Benchmark for AgIn5Se8 (P-42m)

Volume
- calculated, DFT (r2SCAN): 29.11 Å³/atom
- calculated, WC: 27.79 Å³/atom
- calculated, DFT (PBEsol): 27.69 Å³/atom
- calculated, DFT (PBE): 30.1 Å³/atom
- calculated, rev-vdW-DF2: 28.62 Å³/atom
- calculated, PET-MAD-S 1.6 (machine-learned potential): 28.99 Å³/atom
- calculated, r2SCAN+rVV10: 28.25 Å³/atom
- calculated, PET-OMAD-S+D3(BJ) (machine-learned potential): 26.32 Å³/atom
- lab: 27.86 Å³/atom (diffraction)

Band gap
- calculated, AK13: 1.33 eV
- calculated, DD-r2SCANH with spin-orbit coupling: 1.40 eV
- calculated, DFT (r2SCAN): 0.66 eV
- calculated, PBE0: 1.76 eV
- calculated, r2SCAN+rVV10: 0.64 eV
- calculated, M05-2X: 3.62 eV
- calculated, hybrid DFT (HSE06): 1.18 eV
- calculated, rev-vdW-DF2: 0.14 eV
- calculated, DFT (PBEsol): 0.21 eV
- calculated, GW (G0W0 from PBEsol): 0.89 eV
- calculated, TASK: 1.31 eV
- calculated, DFT (PBE): 0.25 eV
- calculated, DD-RSH-CAM with spin-orbit coupling: 1.52 eV
- calculated, HISS: 1.52 eV
- lab: 1.1 eV (polycrystal, UV-vis absorption edge)

Lattice constant a
- calculated, DFT (r2SCAN): 5.838 Å
- calculated, DFT (PBEsol): 5.785 Å
- lab: 5.793 Å (diffraction)
- lab: 5.773 Å (tetragonal P-42m, single crystal, 293 K, single-crystal XRD)